We ran TASK on BiInO₆SbSc [R3, No. 146] (at 8 GPa) and found that its theoretical direct band gap is 3.991 eV.

When B₃InN₄ [Pm, No. 6] is calculated with sX-LDA, the theoretical direct band gap is 1.159 eV and the harmonic average of the effective mass of holes over crystal directions is 0.599 m_e.

We ran DFT (PBEsol) on CdZrPbO5 [P-1] and found that its theoretical direct band gap is 1.294 eV.

When AlNbO4 [F-43m] is calculated with AM05, the theoretical direct band gap is 5.089 eV.

We ran DFT (r2SCAN) on Al₂In₂NP₃ [C2, No. 5] (on the lattice of Ga2Al2NP3) and found that its theoretical direct band gap is 0.961 eV.

When Mg5ZnO6 [P4/mmm] (+3% biaxial strain in the (001) plane) is calculated with hybrid DFT (HSE06), the theoretical direct band gap is 5.263 eV.

When the Ca-Mg-Bi compound CaMg₂Bi₂ [P3̄m1, No. 164] is calculated with GLLB-SC, the theoretical direct band gap is 1.424 eV.

Measurements on CdP2 (P43212) find a band gap of 2.06 eV (single crystal, 300 K). We ran vdW-DF-cx on cadmium phosphide (CdP₂) [I4₁22, No. 98] and found that its theoretical direct band gap is 1.499 eV.

We ran hybrid DFT (HSE06) on Br₂GaI [C2/m, No. 12] and found that its theoretical direct band gap is 2.421 eV.

When ordered CdSe₀.₅Te₀.₅ [P3m1, No. 156] is calculated with HISS+SOC, the theoretical direct band gap is 1.010 eV.

We ran hybrid DFT (HSE06) on scandium indium aluminum nitride (ScIn₂AlN₄) [Amm2, No. 38] (at 8 GPa) and found that its theoretical direct band gap is 2.577 eV.

As measured, AlN (F-43m) has a smallest direct gap of 5.93 eV (film, spectroscopic ellipsometry). When B1 AlN (-3% biaxial strain in the (110) plane, other dimensions held) is calculated with AM05, the theoretical direct band gap is 6.396 eV.

Experimentally, Na3Sb (hexagonal, P63/mmc) has a band gap of 1.1 eV (n-type photocathode). When hexagonal Na₃Sb (at 8 GPa) is calculated with QSGW, the theoretical direct band gap is 2.475 eV.

We ran rVV10 on GeO₃Sn [R3̄, No. 148] and found that its theoretical direct band gap is 2.813 eV.

When As₂STe₂ [R3̄m, No. 166] (at 1 GPa) is calculated with HSE06+D3(BJ), the theoretical direct band gap is 0.811 eV.

When hafnium platinum selenide (HfPt₂Se₆) [R3̄, No. 148] (on the lattice of HfPt2S6) is calculated with r2SCAN+D3(BJ), the theoretical direct band gap is 0.910 eV.

When K₅PS [P4/mmm, No. 123] is calculated with GW (G₀W₀@r2SCAN), the theoretical direct band gap is 1.686 eV.

When ordered Sn₀.₅Ge₀.₅ [P3m1, No. 156] is calculated with r2SCAN0, the theoretical direct band gap is 0.581 eV.

When HgIO₆Y [P312, No. 149] (on the lattice of AcHgO6I) is calculated with DFT (r2SCAN), the theoretical direct band gap is 1.667 eV.

When Cu₂GeSTe₃Zn [Cm, No. 8] (+3.6% uniaxial strain along [010], other dimensions held) is calculated with sX-LDA, the theoretical direct band gap is 0.350 eV.

When NaSrLaBr6 [P3] is calculated with hybrid DFT (HSE06), the theoretical direct band gap is 5.191 eV, the modulus of rigidity (Hill average) is 14.00 GPa, the aggregate Young's modulus Y (VRH) is 36.52 GPa, the elastic stiffness constant C11 is 46.05 GPa, the elastic stiffness constant C12 is 20.41 GPa and the elastic stiffness constant C13 is 25.42 GPa.

We ran AK13 on cesium chloride (CsCl₂) [C2/m, No. 12] and found that its theoretical direct band gap is 2.598 eV.

We ran WC on cesium iridium telluride (CsIrTe₂) [R3̄m, No. 166] and found that its theoretical direct band gap is 0.900 eV.

We ran PBE0 on AsB₄P₂Sb [P4̄m2, No. 115] (-1.5% uniaxial strain along [001]) and found that its theoretical direct band gap is 2.229 eV.

We ran HISS on Al7As5Sb2 [R3m] (at 6 GPa) and found that its theoretical direct band gap is 1.929 eV.

When magnesium cadmium zinc sulfide (MgCdZn₂S₄) [P4̄2m, No. 111] (-2% biaxial strain in the (001) plane) is calculated with hybrid DFT (HSE06), the theoretical direct band gap is 3.148 eV, the ΔE vs. the undeformed cell is 4.074 meV atom⁻¹ and the average in-plane normal stress (+ tensile, − compressive) is -1.517 GPa.

When magnesium lanthanum copper phosphide (MgLaCuP₂) [P3m1, No. 156] is calculated with mBJ, the theoretical direct band gap is 1.540 eV.

When Al₄CdP₄Te [R3m, No. 160] is calculated with DFT (LDA) (remark: doubtful: the gap is so narrow that the bands may be crossed or inverted), the theoretical direct band gap is 0.806 eV.

When lanthanum vanadium oxide (LaVO₄) [I4₁/a, No. 88] (started as C2/c) is calculated with DFT (PBEsol), the theoretical direct band gap is 3.142 eV.

We ran HISS on AgBC₄N₄ [P4̄3m, No. 215] (-3% uniaxial strain along [001], other dimensions held) and found that its theoretical direct band gap is 6.693 eV.

When Sn3ZnO4 [Amm2] (-3% biaxial strain in the (001) plane, other dimensions held) is calculated with HSE06+D3, the theoretical direct band gap is 2.583 eV, the ΔE vs. the undeformed cell is 19.87 meV atom⁻¹ and the average in-plane normal stress (+ tensile, − compressive) is -6.173 GPa.

We ran PBEsol0+SOC on PbSeTeZn [P3m1, No. 156] and found that its theoretical direct band gap is 0.996 eV.